perovskite cesium calcium fluoride, bismuth incorporated on the calcium sublattice (Bi$_\text{Ca}$), 1/7 substitution by PBEsol -> cell parameter a 4.538 Å, average bond length at the dopant site (6 nearest neighbors) 2.388 Å, volume change per atom 2.678 %
ZrWN$_{2}$O$_{2}$ (space group C2/m) by PBEsol -> cell parameter a 13.20 Å, lattice parameter b 3.891 Å, unit-cell edge length c 6.781 Å, ρ$_{calc}$ 6.684 g cm⁻³, nearest-neighbor distance averaged over all atoms 1.940 Å, lattice angle β of the conventional cell 107.0 degrees
NaSnP (space group Cmc2$_{1}$), silicon incorporated on the phosphorus sublattice (Si$_\text{P}$), +1% biaxial strain in the (10$\bar{1}$0) plane (indexed on the ordered cell), 1 in 8 by PBE -> cell parameter a 3.971 Å, lattice parameter b 6.881 Å, unit-cell edge length c 11.86 Å, average bond length at the dopant site (6 nearest neighbors) 2.834 Å, volume change per atom 1.396 %
TiSnS$_{3}$Se (space group P3m1), bromine incorporated on the selenium sublattice (Br$_\text{Se}$), 1/4 substitution by r2SCAN+D3(BJ) -> cell parameter a 3.578 Å, unit-cell edge length c 11.96 Å, average bond length at the dopant site (3 nearest neighbors) 2.689 Å, volume change per atom 0.254 %
HfZrSe$_{2}$Te$_{2}$ (space group C2/m) by PBE+D3(BJ) -> cell parameter a 14.27 Å, lattice parameter b 3.792 Å, unit-cell edge length c 6.578 Å, ρ$_{calc}$ 7.065 g cm⁻³, nearest-neighbor distance averaged over all atoms 2.736 Å, lattice angle β of the conventional cell 115.6 degrees
Fe$_{2}$Ni$_{2}$AsP (space group R$\bar{3}$m) by PBEsol -> cell parameter a 3.717 Å, unit-cell edge length c 18.26 Å, ρ$_{calc}$ 7.639 g cm⁻³, nearest-neighbor distance averaged over all atoms 2.247 Å, separation of the closest pair of atoms 2.219 Å
Sb$_{2}$SSeI$_{2}$ (space group Pmn2$_{1}$), silicon incorporated on the antimony sublattice (Si$_\text{Sb}$) (5-fold site), 1/8 substitution by PBE+D3(BJ) -> cell parameter a 4.043 Å, lattice parameter b 8.561 Å, unit-cell edge length c 10.22 Å, average bond length at the dopant site (5 nearest neighbors) 2.627 Å, volume change per atom -1.120 %
CoNi$_{2}$Si$_{6}$ (space group Immm) by PBEsol -> cell parameter a 3.778 Å, lattice parameter b 5.348 Å, unit-cell edge length c 11.31 Å, ρ$_{calc}$ 5.010 g cm⁻³, nearest-neighbor distance averaged over all atoms 2.301 Å, separation of the closest pair of atoms 2.293 Å
C49 HfSi2 (space group Cmcm) by PBE -> cell parameter a 3.682 Å, lattice parameter b 14.60 Å, unit-cell edge length c 3.658 Å, ρ$_{calc}$ 7.927 g cm⁻³, nearest-neighbor distance averaged over all atoms 2.571 Å, separation of the closest pair of atoms 2.417 Å; vs experiment: a = 3.672, b = 14.57, c = 3.641 Å (diffraction, on the paper's own axes), density = 8.03 g/cm³ (orthorhombic, theoretical (X-ray) density)
ordered Ga$_{0.75}$Al$_{0.25}$N (space group Pm), tin incorporated on the gallium sublattice (Sn$_\text{Ga}$) (site 3 of 3), Sn doping level: 8.33% by PBE -> cell parameter a 5.263 Å, lattice parameter b 3.222 Å, unit-cell edge length c 5.578 Å, average bond length at the dopant site (4 nearest neighbors) 2.131 Å, volume change per atom 3.040 %
YIn3N4 (space group Pm-3m) by LDA -> cell parameter a 4.672 Å
calcium digermanide (CaGe$_{2}$) (space group P6$_{3}$mc) by PBEsol -> cell parameter a 3.993 Å, unit-cell edge length c 10.04 Å, ρ$_{calc}$ 4.438 g cm⁻³, nearest-neighbor distance averaged over all atoms 2.684 Å, separation of the closest pair of atoms 2.542 Å